Computed values

DFT (PBEsol) gives Co2Ge (P63/mmc) (at 15 GPa) a lattice parameter a of 3.877 Å, a unit-cell parameter c of 4.817 Å, a mass density of 10.09 g/cm^3, an average nearest-neighbor distance of 2.295 Å and a Co-site bond distance averaged over the first neighbor shell of 2.484 Å. Measurements on Co2Ge (NiAs type, P63/mmc) at ambient pressure find a = 3.917, c = 5.045 Å. Measurements on Co2Ge (hexagonal, P63/mmc) at ambient pressure find a density of 8.91 g/cm³. DFT (PBEsol) predicts that NaLiMn₃O₆ (C2) has a lattice parameter a of 5.306 Å, a length of lattice vector b of 8.424 Å, a unit-cell parameter c of 5.493 Å, a mass density of 4.197 g/cm^3, an average nearest-neighbor distance of 1.954 Å and an interaxial angle β in the conventional cell of 110.5 degrees. DFT (PBE) gives TiTaSiGe (Pmm2) (remark: doubtful: it includes the strain energy of another functional's geometry) a heat of formation of -0.30 eV per atom. rev-vdW-DF2 predicts that Ta2O5 (Cmmm) (+1% biaxial strain in the (001) plane) has a theoretical direct band gap of 2.900 eV. In the lab, unstrained Ta2O5 (Amm2) shows a band gap of 4.0 eV (powder, diffuse reflectance).